DFT results

Formula & Symmetry & System & measured & Functional & Remark & Result \\
\hline
MoZr$_6$Te$_2$ & P$\bar{6}$2m & - & - & GGA-PBEsol & - & calculated band gap 0.00 eV \\
In$_2$Cd$_2$Ag$_4$Pd & Fmmm & - & - & r²SCAN, from the optical spectrum & - & ω$_p$,intra 7.44 eV \\
orthorhombic ZrSrO$_3$ & Pnma & - & - & r²SCAN+rVV10 & - & magnetization M 0.00 μ_B/atom \\
PtY$_2$ & Pnma & - & - & DFT-LDA & - & volume 23.5 A^3/atom \\
MoNbKO$_6$ & P1 & - & - & r2SCAN meta-GGA & - & calculated Kane parameter E$_p$ for the transition across the lowest direct bandgap 0.00 eV \\
ReNb$_3$ & P4/mmm & - & - & r2SCAN meta-GGA & - & bulk modulus 221 GPa \\
Mn$_2$Sr$_2$SbAsF$_2$ & P4mm & - & - & HSE06 hybrid DFT & - & calculated E$_g$^dir 1.39 eV \\
Lu$_2$GeS$_4$ & C2/m & - & - & r²SCAN+rVV10 & - & DOS effective mass of electrons m$_{de}$ 1.02 mₑ; smallest principal value of the conduction-band effective mass tensor 0.36 mₑ; electron effective mass in the heaviest direction 3.24 mₑ; CB to CB+1 separation ΔE at the CBM k-point 0.63 eV; density of states effective mass of holes m$_{dh}$ 2.55 mₑ; smallest principal effective mass of holes 0.72 mₑ \\
HfMo2O8 & P4/nnc & - & - & HSE06 hybrid DFT & - & calculated E$_g$^dir 4.65 eV \\
GaTeBr & Pnnm & - & - & r²SCAN+D4 & - & CBM effective mass 0.46 mₑ \\
δ-YH2 & Fm-3m & - & - & isotropic Eliashberg theory in r²SCAN & - & isotropic Eliashberg T$_c$ 0.0 K \\
AlBePdCo & P4mm & - & - & r2SCAN meta-GGA & - & magnetization M 0.00 μ_B/atom \\
ZnSrPF & P4/nmm & temperature: 300 & - & PET-MAD, anharmonic (SCPH), on a structure that the potential relaxed and DFT didn't & - & lowest static phonon frequency in the supercell at room temperature (SCPH, machine-learned potential) 47 cm⁻¹; static frequency of the softest cell-doubling mode at room temperature (SCPH, machine-learned potential) 47 cm⁻¹; static frequency of the lowest Γ-point optical phonon, if polar, at room temperature from SCPH with a machine-learned potential 72 cm⁻¹; anharmonicity measure σ^A at room temperature (SCPH, MLIP) 0.26; vibrational free energy at room temperature from SCPH with a machine-learned potential -11.1 meV/atom; onset temperature of phonon stability (SCPH, ML potential) 0.0 K \\
n = 2 Ruddlesden–Popper Ti$_2$Sr$_3$O$_7$ & - & - & - & r²SCAN+rVV10 & - & mass density 5.09 g/cc; energy relative to the most stable decomposition products -2 meV/atom; cohesion energy 6.43 eV atom⁻¹ \\
BiLiOI$_2$ & P4/nmm & - & - & rev-vdW-DF2 & - & heat of formation -1.08 eV atom⁻¹ \\
BN & P63/mmc & - & exciton binding energy = 149 meV, or 0.149 eV (hBN, single crystal, optical absorption and cathodoluminescence) & the Bethe-Salpeter equation (on r²SCAN's bands) & - & total oscillator strength f$_{tot}$ of the first bright exciton 15.78 per nm³; exciton singlet–triplet splitting 97.7 meV; f$_{osc}$ (first bright exciton, optimal polarization) 23.7 per nm³; lowest singlet exciton binding energy from the Bethe–Salpeter equation 0.841 eV; first bright exciton energy above S$_1$ 122 meV; E(first non-dark singlet) − E(S$_1$) 122 meV \\
CdBaO$_2$ & Pnma & - & - & r2SCAN meta-GGA & - & static ε$_r$ 17.4 \\
AgLa$_4$LiO$_8$ & Cmmm & - & - & r2SCAN meta-GGA & - & calculated E$_g$^dir 1.35 eV \\
InScS$_2$Cl$_2$ & Pmmn & - & - & r2SCAN meta-GGA & - & energy separation between the highest and second-highest valence bands at the VBM k-point 0.26 eV; minimum VB1–VB2 splitting over states near the VBM 0.23 eV; average in-plane m$_h$* 0.59 mₑ \\
Ba$_3$SiO$_5$ & I4/mcm & - & volume = 16.62 Å³/atom (diffraction) & r²SCAN+rVV10 & - & volume 16.4 A^3/atom \\
MgClF & P4/nmm & - & - & r2SCAN meta-GGA & without LO-TO splitting & highest phonon wavenumber at q = 0 (without LO–TO splitting) 476 cm⁻¹ \\
CaCs$_2$Te$_2$ & Ibam & - & - & r²SCAN+rVV10 & - & pressure derivative of the average refractive index (dn/dP) 33.52 10⁻³ per GPa; max. AOFM for longitudinal acoustic waves 41.9 10⁻¹⁵ s³/kg; largest Brillouin scattering figure of merit n⁷p²/ρv 387.5 10⁻⁹ m² s/kg \\
BeCaO$_2$ & I$\bar{4}$2d & - & - & r2SCAN meta-GGA & without LO-TO splitting & highest phonon wavenumber at q = 0 (without LO–TO splitting) 704 cm⁻¹ \\
MgNaSb & Pnma & - & MgNaSb (P4/nmm): volume = 27.57 Å³/atom (diffraction) & HSE06 hybrid DFT & - & volume 26.3 A^3/atom \\
Sn$_2$Fe$_3$Ge & P6/mmm & - & - & r2SCAN meta-GGA & - & magnetization M 1.19 μ_B/atom \\
Sn$_2$La & Cmmm & - & - & GGA-PBEsol & - & volume 27.8 A^3/atom \\
ReHf & Fd$\bar{3}$m & - & - & r²SCAN, for the best-conducting or the mean polarisation & - & energy of the lowest-lying plasmon mode for the most conducting or the mean polarization 14.95 eV \\
Hg$_2$GeSe$_4$ & I$\bar{4}$ & - & - & r²SCAN+rVV10 & - & Fröhlich α$_e$ 0.45; Fröhlich polaron binding energy for electrons 6.9 meV; hole Fröhlich coupling constant α 1.06; binding energy of the large hole polaron 16.5 meV; static dielectric constant ε$_0$ in the Fröhlich polaron model 17.3; mean longitudinal optical phonon energy ħω_LO 15 meV \\
Ir$_2$CaSi$_2$ & I4/mmm & - & - & r2SCAN meta-GGA & - & magnetization M 0.00 μ_B/atom \\
ilmenite-type TlSbO3 & R-3 & - & - & HSE06 hybrid DFT & - & calculated E$_g$^dir 3.51 eV \\
AuRbS & Cmcm & - & - & HSE06 hybrid DFT & - & calculated E$_g$^dir 3.14 eV \\
Pd$_2$SbPo & P$\bar{6}$m2 & - & - & r2SCAN meta-GGA & - & magnetization M 0.00 μ_B/atom \\